Benchmark for Ba2ZnGe2O7 (P-421m)

Static dielectric constant. Calculations give 8.96 with DFT-r2SCAN. Experiment gives 9 (polycrystal, microwave dielectric measurement).